Calculated properties

BiCuOTe (P4/nmm, no. 129), ε_biax = +0.5% in the (001) plane; r²SCAN (remark: doubtful: the gap is so narrow that the bands may be crossed or inverted); calculated VBM–CBM gap: 0.1 eV [experimental value: unstrained BiCuOTe (P4/nmm): band gap = 0.4 eV (optical measurement)]
CuAuO (Cmme, no. 67); GW (G0W0@PBE); calculated VBM–CBM gap: 0.6 eV
CdTeMoO6, 2D sheet; BLYP; calculated VBM–CBM gap: 3.3 eV
Be4SeS3 (P-43m); HSE06@PBE; calculated VBM–CBM gap: 3.6 eV
Mn3LiKO6 (C2, no. 5), at p = 12 GPa; r²SCAN; calculated VBM–CBM gap: 1.0 eV
Co8Nb2TaTi (R3m, no. 160), ε_biax = +3% in the (0001) plane; WC; calculated VBM–CBM gap: 0.0 eV
HfO2 (P42/nmc); optB88-vdW; calculated VBM–CBM gap: 4.9 eV [experimental value: HfO2 (phase not stated): band gap = 5.9 eV]
Al2B4N3As3 (P3m1, no. 156); PBE+rVV10L; calculated VBM–CBM gap: 0.0 eV
MgLiAs (Pnma, no. 62); PBE+D3(BJ); calculated VBM–CBM gap: 1.7 eV
Ga3PNSb (Cm); GGA-PBEsol; calculated VBM–CBM gap: 0.0 eV
C3Si5 (Cmm2, no. 35); GGA-PBEsol; calculated VBM–CBM gap: 0.0 eV
ordered MoSe1.5Te0.5 (P3m1, no. 156), ε_biax = +1.6% in the (0001) plane; LDA; calculated VBM–CBM gap: 0.5 eV [experimental value: MoSe1.5Te0.5 (alloy, P63/mmc): optical gap = 1.42 eV (1 layer, photoluminescence peak)]
Mo4S5Se3 (Cm), -3.6% biaxial strain in the (100) plane; HSE06@PBE; calculated VBM–CBM gap: 1.3 eV
LaYGa2O6 (R32), +2% uniaxial strain along [0001], other dimensions held; GGA-PBEsol; calculated VBM–CBM gap: 3.7 eV
Ti2Si3C5 (P3m1); r²SCAN; calculated VBM–CBM gap: 1.4 eV
HAlO2, 2D sheet, uniaxial strain of -1.2% in the sheet plane, transverse to the shortest primitive vector; revPBE; calculated VBM–CBM gap: 4.7 eV
Zn2SSe (P-4m2), -1.5% uniaxial strain along [100]; PBE+U; calculated VBM–CBM gap: 1.7 eV
FeMnLi2O4 (P2, no. 3), ε_biax = -1% in the (001) plane; GGA-PBE (remark: doubtful: the gap is so narrow that the bands may be crossed or inverted); calculated VBM–CBM gap: 0.1 eV
wurtzite CdTe (P63mc, no. 186); LDA; calculated VBM–CBM gap: 0.6 eV [experimental value: CdTe (P63mc): band gap = 1.47 eV (film, UV-Vis absorption)]
La3LuO6 (Cm); HSE06@PBE; calculated VBM–CBM gap: 5.8 eV
VTaO5 (Pnma, no. 62), ε_biax = -2.4% in the (001) plane; BLYP; calculated VBM–CBM gap: 2.1 eV
BaSrZr2O6 (P4/mmm), at 4.5 GPa; HSE06@PBE; calculated VBM–CBM gap: 5.1 eV
VMoTa3C5 (R3m, no. 160), ε_biax = +0.5% in the (11-20) plane; LDA (VWN); calculated VBM–CBM gap: 0.0 eV
YLaS3 (P3m1, no. 156); HSE06@PBE; calculated VBM–CBM gap: 3.1 eV [experimental value: YLaS3 (P21/m): band gap = 2.0 eV (at an unstated temperature)]
YAl3O6 (C2/m); HSE06@PBE; calculated VBM–CBM gap: 6.3 eV
TeMoO6 (P4/mmm); GGA-PBEsol; calculated VBM–CBM gap: 0.0 eV
ordered Sn0.5Ge0.5Te (C2/m, no. 12), ε_biax = -0.75% in the (100) plane; r²SCAN (remark: doubtful: the gap is so narrow that the bands may be crossed or inverted); calculated VBM–CBM gap: 0.1 eV
RbAuSe (Cmcm), +4.5% biaxial strain in the (001) plane; GW (G0W0@PBE); calculated VBM–CBM gap: 2.9 eV
In2Co (I4/mmm, no. 139); RPBE; calculated VBM–CBM gap: 0.0 eV
HfTa2Nb3C6 (Cm), +1.5% biaxial strain in the (100) plane; GGA-PBE; calculated VBM–CBM gap: 0.0 eV
ordered ZnS0.25Te0.5Se0.25 (Pmm2, no. 25); mBJ; calculated VBM–CBM gap: 2.2 eV
rock-salt KCl (Fm-3m, no. 225); HSEsol; calculated VBM–CBM gap: 6.5 eV [experimental value: band gap = 8.7 eV]